Simulation summary

* barium calcium arsenide Ba2CaAs2 in No. 36, +1.2% biaxial strain in the (001) plane: HSE06@PBE computed band gap 1.60 eV
* SiSn in No. 186, +0.5% biaxial strain in the (0001) plane: DFT-PBE lowest optical phonon at the zone centre (negative if imaginary) 43.42 cm⁻¹
* LiAsF6 in R-3, -1.6% biaxial strain in the (0001) plane: DFT-r2SCAN lattice constant c 13.15 Å, mean distance to the nearest neighbour 1.775 Å, shortest distance from As to its first shell of neighbours 1.743 Å, longest distance from As to its first shell of neighbours 1.743 Å, strain normal to the (0001) plane 0.844 % [expt.: unstrained LiAsF6 (R-3): a = 5.016, c = 13.028 Å (powder XRD)]
* Ta-Mo-Co compound TaMoCo6 in No. 123, +4.5% biaxial strain in the (001) plane: EAM (force field) volume 12.4 Å³ per atom
* Al3As2Sb in No. 119, -1% biaxial strain in the (001) plane: DFT-PBEsol (remark: doubtful) mean electronic relative permittivity 10.86, long-wavelength refractive index (mean over directions) 3.295
* CSi3O8 in No. 143: DFT-PBE mean electron mass 0.57 electron masses
* Fe-Pt-Ni compound Fe2PtNi9 in No. 123: DFT-PBE net moment 0.97 μB per atom
* MgBaK2P2O8 in No. 164: DFT-PBEsol computed band gap 5.43 eV